## HfSi2 (Fddd)
PET-MAD-S 1.6 (machine-learned potential) results
volume per atom: 16.0 Å³/atom
observed: HfSi2 (Cmcm): volume = 16.23 Å³/atom (diffraction)